| Formula | Space group | System | Method | Remark | Result | experiment |
|---|---|---|---|---|---|---|
| La10Sb3Te3 | P-62m | - | r²SCAN+rVV10 | - | formation enthalpy -1.28 eV/atom | - |
| SnIrS | P21/c | - | r2SCAN | - | magnetic moment per atom 0.00 μB per atom | - |
| Ta4NiGa | P4/mcc | - | r2SCAN | - | bulk modulus B 214 GPa | - |
| Hf2AlN MAX phase | - | - | revTPSS | - | magnetic moment per atom 0.00 μB per atom | - |
| Mg2InSbN4 | Pmn21 | Si_i center | r2SCAN | - | partial atomic volume of a single added Si atom 19.5 Å^3; change in total magnetic moment of the cell on adding one Si atom 0.00 μ_B | - |
| Sr2MgTeO6 | C2/m | - | r²SCAN+rVV10 | - | formation enthalpy -2.63 eV/atom | - |
| YRhZn2(112) surface | Cmcm | - | r2SCAN | - | work function φ 3.75 eV | - |
| BaRhBi | Pnma | - | r2SCAN | - | formation enthalpy -0.57 eV/atom | - |
| Ca3Zr2O7(001) surface | Cmcm | - | r2SCAN | - | ionization potential (IP) 6.39 eV | - |
| SrMn2(PO4)2 | P-1 | - | r²SCAN+U | - | bulk modulus B 84 GPa | - |
| WCoSi(210) surface | Pnma | - | r2SCAN | - | E_surf 2.53 J/m2 | - |
| AgCuIn2Sn2S8(111) surface | C2221 | - | r²SCAN+rVV10 | may be polar | E_surf 0.70 J/m2 | - |
| BiNi2SbO6 | P-1 | - | r²SCAN+U+rVV10 | - | rigidity modulus 75 GPa; Young's modulus E 192 GPa | - |
| cubic BaSnO3 | Pm-3m | - | r2SCAN | - | static k value 18.3 | static permittivity = 18 (perovskite, 298 K) |
| CaZnSi2As4 | I-4 | - | r2SCAN | - | calculated direct band gap 0.73 eV | - |
| MnNb3Se6 | P6322 | - | r²SCAN+rVV10 | - | maximum magnetic moment on an individual atom 4.17 μ_B; magnetic polarization J 0.24 T; absolute value of the spin polarization at EF 49 %; energy by which FM order is favored over the best competing order 4 meV per magnetic atom | - |
| α-pentatantalum trisilicide(310) surface | I4/mcm | - | r2SCAN | - | E_surf 2.74 J/m2 | - |
| TaMo | Cmmm | - | r2SCAN | - | volume per atom 16.7 Å³/atom | - |
| Ca2CdP2 | Cmc21 | - | HSE06 | - | calculated direct band gap 2.05 eV | optical gap = 1.98 eV (at an unstated temperature, by optical measurements) |
| HgCdPCl | Pmma | - | r²SCAN+rVV10 | - | volume per atom 27.4 Å³/atom | - |
| AlTaO3 | C2/m | - | r2SCAN | - | volume per atom 17.1 Å³/atom | - |
| Y6TeO12 | R-3 | - | r2SCAN | - | rigidity modulus 76 GPa; Young's modulus E 195 GPa | - |
| Ag3Zn4F12 | Im-3 | - | r²SCAN+rVV10 | - | formation enthalpy -2.09 eV/atom | - |
| AgGaSeS | Cc | - | HSE06+D3 | - | formation enthalpy -0.58 eV/atom | - |